GaAl6Sb7 in R3m was studied in PBE+D3 (remark: doubtful: it includes the strain energy of another functional's geometry), where its formation energy equals -0.16 eV per atom.
tetragonal C2Sr in #139 (+1.5% uniaxial strain along [110]) was studied in GGA-PBE, where its lowest q = 0 optical phonon frequency ν_opt (minus sign if imaginary) equals 161.1 cm-1.
Within GGA-PBEsol, AlCr4CuS8 in #216 (-2% biaxial strain in the (111) plane) is found to have a density of states N(E) averaged over approximately EF ± 0.4 eV of 0.164 states/eV per atom, a DOS spin polarization near EF of 25.36 %, a max. atomic spin moment ms of 2.828 μB, an energy relative to the unstrained structure of 7.998 meV/atom and a mean in-plane stress σ∥ (positive = tensile) of -3.685 GPa. In experiments on unstrained AlCr4CuS8 (F-43m), the ordered moment is 2.2 μB (for Cr, 2 K, powder neutron diffraction).
NbS4Se4Sn3 in #6 was studied in LDA, where its V/N equals 23.6 Å^3/atom.
Ga4S2SeTe in #156 (-3% biaxial strain in the (0001) plane) was studied in PET-MAD-S 1.6+D3(BJ) (machine-learned potential), where its lowest q = 0 optical phonon frequency ν_opt (minus sign if imaginary) equals 20.27 cm-1.
Cd5S4Se in #8 was studied in r²SCAN, where its mh* (harmonic average over directions) equals 0.350 mₑ.
Within GGA-PBE, Pb2ZrSnO6 in P4/mmm is found to have a mh* (harmonic average over directions) of 0.454 mₑ.
Within r²SCAN, Ni3Au3Sn2 in Pm is found to have a density of states N(E) averaged over approximately EF ± 0.2 eV of 0.453 states/eV per atom.
EuLu2O4 in #62 was studied in PBE+U, where its cell length a equals 10.00 angstrom, its length of lattice vector b equals 3.336 angstrom and its c equals 11.76 angstrom. Measurements on it find a = 9.965 Å (powder X-ray diffraction, on the paper's own axes).
As4CaMgZn4 in #10 (-3.6% biaxial strain in the (001) plane) was studied in GGA-PBEsol, where its energy relative to the unstrained structure equals 21.63 meV/atom and its mean in-plane stress σ∥ (positive = tensile) equals -5.102 GPa.
Within revTPSS, GeO8Si3 in #150 (remark: doubtful: it includes the strain energy of another functional's geometry) is found to have a formation energy of -2.48 eV per atom.
Within GGA-PBE, Ge2PdRu in #4 (-2.4% biaxial strain in the (001) plane) is found to have a cell length a of 4.774 angstrom, a length of lattice vector b of 4.825 angstrom, a c of 5.217 angstrom, a density of 9.754 g/cm3, a mean nearest-neighbour distance of 2.480 angstrom and a distance from palladium to the closest atom in its first coordination shell of 2.491 angstrom.
HfNb3O8 in #71 (at 3 GPa) was studied in SCAN, where its V/N equals 11.8 Å^3/atom.
Within GGA-PBEsol, HfN6Zr5 in #8 (-2.4% biaxial strain in the (001) plane) is found to have a cell length a of 11.87 angstrom, a length of lattice vector b of 3.081 angstrom, a c of 7.830 angstrom, a density of 8.753 g/cm3, a mean nearest-neighbour distance of 2.218 angstrom and a distance from zirconium to the closest atom in its first coordination shell of 2.217 angstrom.
Within HSE, Ba4O10PtTi2 in #64 is found to have a calculated lowest direct band-gap energy E_dir of 3.727 eV.
InN6Sc4Y in #8 was studied in HSE, where its calculated energy gap equals 1.61 eV.
Al4PAs3 in Amm2 was studied in GGA-PBE (remark: without LO-TO splitting), where its highest Γ-point phonon frequency equals 390 cm-1.
NbTiSe3Te in P3m1 (+0.75% biaxial strain in the (0001) plane) was studied in r²SCAN (remark: doubtful: the average over energy may be far from the value at the Fermi level itself, and can even change the other way), where its density of states N(E) averaged over approximately EF ± 0.2 eV equals 0.838 states/eV per atom.
W in #229 was studied in WC, where its V/N equals 15.8 Å^3/atom. When it is measured, the volume is 15.85 Å³/atom (298 K, diffraction).
AgCsF2 in #123 was studied in GGA-PBEsol, where its density equals 5.578 g/cm3, its mean nearest-neighbour distance equals 2.713 angstrom, its cell length a equals 3.911 angstrom, its c equals 5.426 angstrom and its avg. NN distance at the Ag site (6 neighbors) equals 2.748 angstrom.
Within GGA-PBE, C2O6Sn in #21 (remark: without LO-TO splitting) is found to have a highest Γ-point phonon frequency of 1127 cm-1.
Cu6GaPb in Pmm2 (-1% uniaxial strain along [100]) was studied in optB88-vdW, where its V/N equals 14.4 Å^3/atom.
BaTiO2S in Pm was studied in LDA, where its vt (polycrystal) equals 2.720 km/s and its Debye characteristic temperature from elastic data equals 350.4 K.
Within SevenNet-0 (machine-learned potential), C3Ge3Si5Ta in #8 is found to have a formation energy of 0.11 eV per atom.
Fe5Y in #191 (-1% biaxial strain in the (0001) plane) was studied in PW91, where its net magnetization equals 1.44 μB/atom.
PTa in #187 (at 2.5 GPa) was studied in GGA-PBEsol, where its density of states N(E) averaged over approximately EF ± 0.2 eV equals 0.144 states/eV per atom.
Heusler Co2FeGe in Fm-3m was studied in GGA-PBEsol, where its calculated energy gap equals 0.00 eV.
Within WC, a freestanding sheet of Al2Se4Zn is found to have a density of states N(E) averaged over approximately EF ± 0.2 eV of 0.180 states/eV per atom.
Li2PdPtZn4 in #166 was studied in r²SCAN+rVV10, where its density of states N(E) averaged over approximately EF ± 0.2 eV equals 0.282 states/eV per atom.
Within GGA-PBEsol, 2H-BaCoO3 in P63/mmc (+2% biaxial strain in the (0001) plane, other dimensions held) is found to have a mean nearest-neighbour distance of 2.076 angstrom, a distance from barium to the closest atom in its first coordination shell of 2.870 angstrom and a longest center-to-vertex distance in the Ba coordination polyhedron of 2.997 angstrom.
CaO2RuTe in #123 was studied in SevenNet-l3i5 (machine-learned potential), where its C11 equals 174.7 GPa, its C12 equals 153.2 GPa, its C13 equals 26.88 GPa, its C33 equals 177.1 GPa and its C44 equals -4.01 GPa.
SeSnTeZn in #6 was studied in revPBE (remark: doubtful: it includes the strain energy of another functional's geometry), where its formation energy equals -0.29 eV per atom.